DFT results

Ba5Co5O13F (No. 9) by r²SCAN+U -> volume 14.3 A^3/atom
La5GeSi2 (No. 140) by r2SCAN -> volume 28.5 A^3/atom
Rb2AuH (No. 63) by r²SCAN+rVV10 -> volume 31.9 A^3/atom
ScRhO3 (No. 63) by r2SCAN -> volume 10.1 A^3/atom
Rb3Pa2USe6 (No. 12) by r²SCAN+rVV10 -> volume 30.6 A^3/atom
ordered BaIn0.5Ga1.5 (No. 8) by r2SCAN -> volume 27.6 A^3/atom
FeNi2Pd9 (No. 123) by r2SCAN -> volume 14.1 A^3/atom
Ca2NpMoO6 (P21/c) by r²SCAN+U -> volume 13.3 A^3/atom
Sr2CrWO6 (P21/c) by r²SCAN+U -> volume 12.1 A^3/atom
Rh5PtZn6 (Cmmm) by r2SCAN -> volume 13.4 A^3/atom
RbGeSbO5 (No. 33) by r2SCAN -> volume 15.3 A^3/atom [lab value: volume 15.07 Å³/atom (diffraction)]
La3RhO7 (No. 63) by r2SCAN -> volume 14.4 A^3/atom
AcMgHgH (No. 129) by r2SCAN -> volume 22.6 A^3/atom
Pd4Cu3 (No. 166) by r2SCAN -> volume 13.7 A^3/atom
Ag3In3SnS8 (No. 166) by r2SCAN -> volume 21.1 A^3/atom
RaMn2O(PO4)2 (No. 5) by r²SCAN+U -> volume 13.6 A^3/atom
Ir2Pt (No. 164) by r2SCAN -> volume 14.6 A^3/atom
MgFe6Ge4 (R-3m) by r2SCAN -> volume 13.6 A^3/atom
YNiRuB2 (No. 119) by r2SCAN -> volume 12.9 A^3/atom
Sr2Pt4AgSi3 (P-4m2) by r2SCAN -> volume 19.1 A^3/atom
CaPd2GaSi (No. 129) by r2SCAN -> volume 18.1 A^3/atom
Ti3Ni2Ga4 (No. 12) by r2SCAN -> volume 14.3 A^3/atom
K2Co3O6 (C2) by r²SCAN+U -> volume 11.7 A^3/atom
VMn4Co10Ga5 (No. 166) by r2SCAN -> volume 11.6 A^3/atom